Calculated properties

At the SOGGA11 level, a neutral missing chlorine atom (site 2 of 2) in TaCs2OCl5 [I4mm] (36-atom host supercell) (remark: doubtful: the moment doesn't fit the electron count, so bands are partly filled on this k-mesh) shows a calculated largest energy gap near the Fermi level of 3.281 eV and a calculated E_LUMO − E_HOMO of 0.000 eV.
At the HSE06 level, a substitutional nickel impurity at the palladium site in lanthanum palladium arsenide La2PdAs2 [P6_3/mmc] (1 of 6 replaced) shows a N(E) within ~0.4 eV of EF of 0.154 states/eV per atom.
At the GAM level, MgTiAuAg intermetallic [F-43m] (remark: doubtful: it includes the strain energy of another functional's geometry) shows a ΔHf of -0.02 eV atom⁻¹.
At the r2SCAN level, Bi substituting for P in CdSnPAs [P1] (1 in 10) shows an a-axis lattice constant of 6.058 Å, a cell parameter along the b axis of 6.088 Å, a c-axis length of 7.321 Å, an average distance from the dopant site to its 4 nearest neighbors of 2.847 Å and a volumetric strain based on volume per atom of 2.001 %.
At the HSE06 level, a neutral interstitial oxygen atom in V6Ge2P [P31m] (27-atom host supercell) shows a N(E) within ~0.4 eV of EF of 0.506 states/eV per atom.
According to PET-OMat-S (machine-learned potential), the vanadium nickel ruthenium silicide VNi3RuSi3 [I2_12_12_1] has a Hill-averaged shear modulus GH of 55.53 GPa, a VRH Young's modulus of 151.9 GPa, a maximum zone-centre vibrational frequency of the computational cell of 410.1 1/cm, an enthalpy of mixing ΔH_mix from the P4/mmm end members VRu4Si3 and VNi4Si3 of 33.03 meV atom⁻¹, a ν_VRH of 0.368 and a polycrystalline longitudinal sound velocity of 6.072 km s⁻¹.
According to r2SCAN, ordered Rb2K0.5Na0.5As [P-6m2] has a volume of 38.4 Å³ per atom.
At the rev-vdW-DF2 level, OsOF3 [Cmcm] (remark: doubtful) shows a N(E) within ~0.2 eV of EF of 0.151 states/eV per atom.
At the r2SCAN+SOC level, the scandium niobium carbide Sc2Nb3C4 [C2/m] shows a N(E) within ~0.4 eV of EF of 0.324 states/eV per atom.
Measurements on Sr2Si (Pnma) find a volume of 33.35 Å³/atom (diffraction). At the PBEsol level, the strontium silicide Sr2Si [Pnma] shows a volume of 32.1 Å³ per atom.
At the r2SCAN level, a (110) slab of Pt3PdNi4 intermetallic [P4mm] (film thickness 7.6 Å) shows a N(E) within ~0.2 eV of EF of 0.959 states/eV per atom, a spin polarization around the Fermi energy of -57.63 % and a max. atomic spin moment ms of 1.138 μB.
According to PBEsol, the manganese bismuth sulfide MnBi2S4 [P-1] (remark: not the ground state; doubtful: it relaxed to a cell whose proportions differ from the given one's by over 8%) has a max. atomic spin moment ms of 4.226 μB.